Computed values

Sc$_{2}$S$_{2}$Te (Immm); optB88-vdW (remark: doubtful: it includes the strain energy of another functional's geometry); formation energy -1.85 eV/atom
MgTiO$_{3}$ (magnesium titanate) (Cmc2$_{1}$); vdW-DF2; theoretical band gap 2.29 eV [experiment: MgTiO3 (geikielite, R-3): band gap = 3.7 eV]
ottemannite (tin sesquisulfide), ε_[010] = +1.5%, uniaxial; PBEsol0; lowest optical phonon at the zone centre (negative if imaginary) 31.35 cm⁻¹
HfO$_{2}$ (hafnium oxide) (P4$_{2}$/nmc), +1.8% shear deformation between [001] and [110]; MS-B86bl; theoretical smallest direct gap 5.070 eV [experiment: unstrained HfO2 (monoclinic, P21/c): smallest direct gap = 5.61 eV (powder, 300 K, diffuse reflectance)]
Pd2RhAl3 (P-3m1); HSE12; density of states within about 0.4 eV of the Fermi level 0.332 states/eV per atom
TiSi$_{2}$C$_{3}$ (I$\bar{4}$m2), ε_[001] = -0.75%, uniaxial; MACE-MPA-0+D3(BJ) (machine-learned potential); energy relative to the unstrained cell 0.245 meV/atom; uniaxial stress, positive in tension -0.956 GPa
intermetallic Zr$_{6}$Cr$_{3}$CuIr$_{2}$ (Cmmm); PBEsol; density of states within about 0.4 eV of the Fermi level 0.860 states/eV per atom; spin polarisation near the Fermi level -26.28 %; shear modulus (Hill average) 57.63 GPa; Young's modulus (Hill average) 154.3 GPa; largest spin moment on one atom 0.905 μB; Poisson's ratio (Hill average) 0.339
cadmium zinc sulfide (Cd$_{3}$ZnS$_{4}$) (Pmm2); HSE06; formation energy -0.82 eV/atom
Ta2InC (R3m); mBEEF; density of states within about 0.2 eV of the Fermi level 0.388 states/eV per atom; mean Fermi velocity 5.118 10⁵ m/s
MgY3N (Pmmm); optPBE-vdW; density of states within about 0.2 eV of the Fermi level 0.779 states/eV per atom
In4NP2Sb (P-4m2); HSE06; volume 24.6 Å³/atom
Hf3Fe2Ni (P4/mmm), +3% uniaxial strain along [100]; OFR2 (remark: doubtful); energy relative to the unstrained cell 9.820 meV/atom
HgO (mercuric oxide) (P3$_{2}$21); HSE06; theoretical band gap 2.61 eV [experiment: HgO (Pnma): band gap = 2.2 eV]
Ga$_{2}$AlBN$_{4}$ (R3m); PBEsol; formation energy -0.73 eV/atom
tin tantalum fluoride (SnTaF$_{6}$) (Fm$\bar{3}$m); PBEsol (remark: without LO-TO splitting); highest zone-center phonon 493 cm-1
intermetallic FeCu$_{2}$Ga$_{4}$ (I4/mmm); optB86b-vdW (remark: doubtful: it includes the strain energy of another functional's geometry); formation energy -0.09 eV/atom